{"formula": "Ag3 Cu3 O2", "sg": "P1, no. 1", "xc": "DFT-r2SCAN", "average DOS within approximately ±0.4 eV of the Fermi level [states/eV per atom]": 0.259, "ΔE_mix vs. P-31m Ag3O and P-31m Cu3O [meV/atom]": 25.79}
{"formula": "Hf1 Mn1 O4", "sg": "P2/c, no. 13", "case": "(010) slab, 10.3 Å film", "xc": "HISS", "remark": "not the ground state", "theoretical E_g [eV]": 3.37}
{"formula": "zinc selenide (ZnSe)", "sg": "R3m, no. 160", "case": "(11-20) slab, 4.0 Å film", "xc": "DFT-HSE06", "theoretical E_g [eV]": 3.64, "measured": "bulk ZnSe (F-43m): band gap = 2.67 eV (300 K, direct)"}
{"formula": "Mn1 Pd8 V2", "case": "(100)-oriented film, about 13 Å thick (on the ordered crystal's own axes), with Au for the outermost Pd", "xc": "DFT-r2SCAN", "theoretical E_g [eV]": 0.00}
{"formula": "Ge6 Ni1 Y2", "sg": "Pm, no. 6", "case": "Y-site Hf (10-fold site), 1 in 8", "xc": "DFT-HSE06", "energy of substitution [eV]": 1.02}
{"formula": "C3 Hf6 N5 Zr2", "sg": "Cm, no. 8", "case": "neutral C vacancy (site 3 of 3), 48-atom cell", "xc": "r2SCAN+D3(BJ)", "average DOS within approximately ±0.4 eV of the Fermi level [states/eV per atom]": 0.258}
{"formula": "Ag1 Pt2 S3", "sg": "P-3m1, no. 164", "xc": "DFT-HSE06", "m_h* (harmonic average over directions) [m₀]": 0.739}
{"formula": "Cu2Al2Se2TeS", "sg": "P1", "xc": "DFT (LDA)", "effective mass of electrons [m₀]": 0.14}
{"formula": "Ti3NbGe8", "sg": "C222", "case": "Hf substituting for Ti (site 2 of 2), 1 in 6", "xc": "DFT-HSE06", "average DOS within approximately ±0.4 eV of the Fermi level [states/eV per atom]": 0.246}
{"formula": "Ag1 Ba1 Zn2", "sg": "R-3m, no. 166", "case": "(11-20) slab, 6.7 Å film", "xc": "DFT-r2SCAN", "workfunction [eV]": 2.98}
{"formula": "Bi1 Hg3 I3", "sg": "Pm, no. 6", "xc": "DFT (LDA)", "remark": "doubtful: it includes the strain energy of another functional's geometry", "E_f [eV atom⁻¹]": -0.35}
{"formula": "In4 Ir3 Rh1", "sg": "I4/mmm, no. 139", "xc": "DFT-HSE06", "average DOS within approximately ±0.2 eV of the Fermi level [states/eV per atom]": 0.351}
{"formula": "Cu8 Fe1", "sg": "I4/mmm, no. 139", "case": "(001) slab, 5.3 Å film", "xc": "DFT-PBEsol", "remark": "not the ground state", "workfunction [eV]": 4.71}
{"formula": "SrCu2O2", "sg": "I41/amd", "case": "P substituting for O, 1 in 20", "xc": "DFT-HSE06", "theoretical widest band gap in the vicinity of the Fermi level [eV]": 1.480, "theoretical HOMO-LUMO gap [eV]": 1.107, "total spin moment m_s of the cell [μB]": 1, "largest on-site spin moment [μB]": 0.222, "measured": "SrCu2O2 (I41/amd): optical gap = 3.34 eV (at an unstated temperature, by spectroscopic ellipsometry, on a polycrystal)"}
{"formula": "As1 B4 P2 Sb1", "sg": "Cm, no. 8", "case": "As-site S, 1 in 4", "xc": "DFT-r2SCAN", "energy of substitution [eV]": 1.31}
{"formula": "D022 titanium trialuminide", "case": "Ti-site Sb, 20% Sb", "xc": "DFT-r2SCAN", "average DOS within approximately ±0.4 eV of the Fermi level [states/eV per atom]": 0.377}